Calculated properties

trigonal TaHf₂C₃ (tantalum hafnium carbide) (space group P3̄m1) was studied in DFT (PBEsol), where its E_form equals -0.93 eV/atom. L12 HfAl₃ (space group Pm3̄m) was studied in DFT (PBEsol), where its E_form equals -0.39 eV/atom. In experiments on HfAl3 (I4/mmm), the formation enthalpy is -148 kJ/mol (give or take 0.021, at 300 K, by direct drop calorimetry). cubic CoSe₂ was studied in DFT (PBEsol), where its E_form equals -0.38 eV/atom. In the lab, CoSe2 (Pa-3) shows a formation enthalpy of -105.5 kJ/mol (298.15 K, selected mean of calorimetric and electrochemical cell values). TaZr2TiN4 (space group P4/mmm) was studied in r2SCAN meta-GGA, where its E_form equals -1.67 eV/atom. tetragonal Ta-Mo compound TaMo (space group P4/nmm) was studied in DFT (PBE) (remark: doubtful: it includes the strain energy of another functional's geometry), where its E_form equals -0.13 eV/atom. cubic Lu-Zn-Sn compound LuZnSn (space group F4̄3m) was studied in r2SCAN meta-GGA (remark: doubtful: it includes the strain energy of another functional's geometry), where its E_form equals -0.35 eV/atom. tetragonal Al1 B1 P2 (space group P4̄m2) was studied in DFT (PBEsol), where its E_form equals -0.25 eV/atom. Within DFT (PBEsol), cubic La₃ScP₄ (lanthanum scandium phosphide) (space group Pm3̄m) is found to have an E_form of -1.43 eV/atom. monoclinic ordered TaAs₀.₅P₀.₅ (space group Pc) was studied in DFT (PBEsol), where its E_form equals -0.79 eV/atom. Within DFT (PBEsol), tetragonal W-Ta compound W₇Ta (space group P4̄m2) is found to have an E_form of 0.06 eV/atom. Ti2CN (space group R-3m) was studied in PET-OMat-S (machine-learned potential), where its E_form equals -1.37 eV/atom. Within DFT (PBE), rhombohedral Al3 Ba2 Ge3 H3 Sr1 (space group R3) is found to have an E_form of -0.51 eV/atom. Within DFT-LDA, InGaO2 (space group R-3m) (remark: doubtful: it includes the strain energy of another functional's geometry) is found to have an E_form of -1.73 eV/atom. LaLiSi3 (space group I4mm) was studied in PBEsol+SOC (remark: doubtful: it includes the strain energy of another functional's geometry), where its E_form equals -0.39 eV/atom. Within r2SCAN meta-GGA, rock-salt SiC (remark: doubtful) is found to have an E_form of 0.47 eV/atom. When SiC (F-43m) is measured, the formation enthalpy is -73.1 kJ/mol (give or take 0.033, at 298 K). Within DFT (PBEsol), trigonal C2 Si1 Zr1 (space group P3m1) is found to have an E_form of -0.01 eV/atom. tetragonal TiInN₂ (titanium indium nitride) (space group P4/mmm) (SL with (m, n) = (1, 1)) was studied in r2SCAN meta-GGA, where its E_form equals -0.62 eV/atom. Within r2SCAN meta-GGA, HfTaN2 (space group P-6m2) is found to have an E_form of -1.52 eV/atom. tetragonal Ru-Rh-Pt compound Ru₂RhPt (space group P4mm) was studied in r2SCAN meta-GGA, where its E_form equals -0.01 eV/atom. Within r2SCAN+SOC, hexagonal C2 Si1 Ta1 (space group P6̄m2) is found to have an E_form of 0.25 eV/atom. Within PBE+D3(BJ), LaCd2Ge2 (space group P-3m1) (remark: doubtful: it includes the strain energy of another functional's geometry) is found to have an E_form of -0.36 eV/atom. TiRhAl2 (space group P3m1) was studied in PET-MAD-S 1.6 (machine-learned potential), where its E_form equals -0.42 eV/atom. Within DFT (PBEsol), L12 Pt₃Sn (space group Pm3̄m) is found to have an E_form of -0.40 eV/atom. Experimentally, Pt3Sn (Pm-3m) has a formation enthalpy of -200 kJ/mol (give or take 0.022, at 298 K, by direct calorimetry). Within PET-MAD-S 1.6 (machine-learned potential), Ag2CuAl (space group I-4m2) is found to have an E_form of -0.01 eV/atom.